Calculations on a (11-20) film of CuO2Br (about 9 Å thick (on the ordered crystal's own axes)) with rVV10 (remark: doubtful) yield a work function φ of 5.9 eV.

Calculations on a (110)-oriented surface of Ga2LaY in P4/mmm, tetragonal (20.5 Å thick) with DFT (r2SCAN) yield a surface energy γ of 1.0 J/m2.

With DFT (r2SCAN), we obtain for a (101)-oriented surface of Br4I2Rb2Te in I4/m, tetragonal (19.1 Å thick) a valence band maximum below the vacuum level of 6.1 eV.

Calculations on substitutional Cu on the Zn site in Sr4Zn in I4/mmm, tetragonal (sublattice concentration 1/5) with DFT (r2SCAN) yield a unit-cell edge length a of 4.021 Å, a cell length c of 27.41 Å, a mean dopant–neighbour distance over the 8 closest atoms of 3.360 Å and a volume change per atom of -0.734 %.

Calculations on LaMn2O7Sr2 in I4/mmm, tetragonal with BEEF-vdW yield a density of states within about 0.4 eV of the Fermi energy of 0.117 states/eV per atom, a spin polarization near the Fermi level of 53.99 % and a highest spin moment of any atom of 3.161 μB. Experimentally, LaMn2O7Sr2 (I4/mmm) has an ordered moment of 2.63 μB (bilayer Ruddlesden-Popper, tetragonal, type-A AFM, for Mn, 20 K, single crystal neutron diffraction).

With DFT (PBEsol), we obtain for BiMnO4 in I41/amd, tetragonal a net magnetic moment μ of 0.3 Bohr magnetons per atom.

Calculations on substitutional Ge on the Al site (14-fold site) in Al2CuIr in Cmme, orthorhombic (sublattice concentration 1/24) with PET-OMAD-S (machine-learned potential) yield a ΔE_sub of 1.4 eV.

With DFT (r2SCAN), we obtain for substitutional Ge on the In site (site 2 of 2) in AuIn3Pd12 in P4/mmm, tetragonal (sublattice concentration 1/6) a unit-cell edge length a of 4.021 Å, a cell length c of 15.56 Å, a mean dopant–neighbour distance over the 12 closest atoms of 2.763 Å and a volume change per atom of -0.856 %.

With DFT (r2SCAN), we obtain for the neutral F vacancy (1-fold site) in AlF4Tl in C2/c, monoclinic (cell size N_atoms = 24) a theoretical max. energy gap near E_F of 3.724 eV and a theoretical energy of the lowest unoccupied state relative to the highest occupied state of 0.000 eV.

With DFT (PBEsol), we obtain for AlB2Fe2 in Cmmm, orthorhombic a volume per atom of 9 Å3/atom. In experiments on AlB2Fe2 (Cmmm), the volume is 9.28 Å³/atom (diffraction).

Calculations on substitutional P on the S site (3-fold site) in Bi3S4 in R-3m, rhombohedral (sublattice concentration 1/16) with r2SCAN+D3(BJ) yield a unit-cell edge length a of 4.135 Å, a cell length c of 37.16 Å, a mean dopant–neighbour distance over the 3 closest atoms of 2.699 Å and a volume change per atom of 0.159 %.

Calculations on the (10-10) surface of Zr3NiCu2Al3 in P-62m (5.6 Å film) with DFT (PBEsol) yield a surface energy γ of 2.2 J/m2.

With SevenNet-l3i5 (machine-learned potential), we obtain for SrLa2S2F4 in I4/mmm a K_0 of 86 GPa.

Calculations on the neutral Mo vacancy (site 1 of 2) in Mo2S8WZr in P3m1, trigonal (pure-element reservoirs, 36-atom supercell) with rVV10 (remark: doubtful: the cells may differ in a second way, such as a distortion that only some of them made, so their differences needn't come from the stated change) yield an E_form of 5.2 eV.

With DFT (r2SCAN), we obtain for a (0001)-oriented surface of corundum-type Ga2O3 (4.5 Å thick) an E_vac − E_CBM of 3.4 eV. As measured, Ga2O3 (β) has an electron affinity of 4 eV (bulk).

Calculations on a thin film exposing the (110) face of CoFe5Ni4 (thickness ≈ 8 Å, indexed as {310} in the underlying tetragonal cell, Pt substituted for the outermost Fe) with DFT (r2SCAN) yield a density of states within about 0.2 eV of the Fermi energy of 0.696 states/eV per atom, a spin polarization near the Fermi level of -53.29 % and a highest spin moment of any atom of 3.195 μB.